Simulation summary

DFT (PBEsol) predicts that Cu₄YLi (space group F-43m) has a Poisson's ratio (Voigt–Reuss–Hill average) of 0.356, an aggregate compressional wave velocity VP of 4.552 km/s, a transverse elastic wave velocity in the polycrystal of 2.152 km/s and an elastic-constant Debye temperature TD of 295.0 K. r²SCAN+rVV10 predicts that Sn₃TaSe₈ (space group P-3m1) has a DOS near EF (about ±0.4 eV) of 0.209 states/eV per atom. PBEsol+DMFT predicts that Ni₉Ir₂Cr (space group P4/mmm) (fixed CrFe₂Ni₉ cell) has a theoretical band gap of 0.00 eV. r²SCAN+D3(BJ)-ATM gives C₆H₁₁NO₂ (space group P-1) (under uniaxial strain of +1% in the [010] direction) a cell volume per atom of 7.7 A^3/atom. Experimentally, unstrained C6H11NO2 (P-1) has a volume of 8.07 Å³/atom (293 K, diffraction). DFT (PBEsol) gives VNbLaSi₂C (space group P4/mmm) (P = 10 GPa) a DOS near EF (about ±0.4 eV) of 0.567 states/eV per atom. r²SCAN+D3(BJ)-ATM predicts that C₂₈H₁₂F₄N₄O₂S₂ (space group P-1) (P = 2 GPa) (remark: doubtful) has a mh* (harmonic average over directions) of 1.117 m_e. DFT (PBEsol) predicts that Pd₄Pt₃Fe₄Mn (space group Pmmm) (sheared by +1.5% between the [100] and [010] axes) (remark: not the ground state) has a DOS near EF (about ±0.4 eV) of 0.921 states/eV per atom, a spin polarisation of the electronic states near the Fermi level of -39.49 %, a largest on-site spin moment of 3.601 Bohr magnetons, an E(ε) − E(0) of 1.277 meV/atom and a shearing stress (τ) of 1.946 GPa. PET-OMat-S (machine-learned potential) gives NbCoSr₂O₆ (space group Fm-3m) a cell volume per atom of 12.2 A^3/atom. r²SCAN+D3(BJ) gives Xe (space group P6₃/mmc) a mh* (harmonic average over directions) of 1.674 m_e. optB88-vdW gives CoNb₄P (space group P4/mcc) a cell volume per atom of 15.9 A^3/atom. Experimentally, CoNb4P (P4/mcc) has a volume of 15.58 Å³/atom (diffraction). rev-vdW-DF2 gives PdInF6 (space group C2/m) (remark: doubtful: the average over energy may be far from the value at the Fermi level itself, and can even change the other way) a DOS near EF (about ±0.2 eV) of 0.635 states/eV per atom. r²SCAN+D3(BJ) predicts that Ti3VS3Se5 (space group P3m1) (+1.5% uniaxial strain along [1-100]) has a total magnetic moment per atom of 0.09 Bohr magnetons per atom. MS-B86bl gives Ni₃PdTi₂HfSb₄ (space group Pm) a formation energy from the elements of -0.54 eV atom⁻¹. DFT (PBEsol) gives Zn₃Zr₂Hf (space group I4/mmm) (I4/mmm ordered phase, 67% dissimilar pairs) a theoretical band gap of 0.00 eV. r2SCAN meta-GGA gives NiLi8 (space group I4/mmm) a DOS near EF (about ±0.2 eV) of 0.421 states/eV per atom. r²SCAN+rVV10 predicts that Ni5In2 (space group Cccm) (+1.5% biaxial strain in the (001) plane) has a DOS near EF (about ±0.4 eV) of 0.966 states/eV per atom, an E(ε) − E(0) of 4.777 meV/atom and an average in-plane stress (tensile positive) of 3.870 GPa.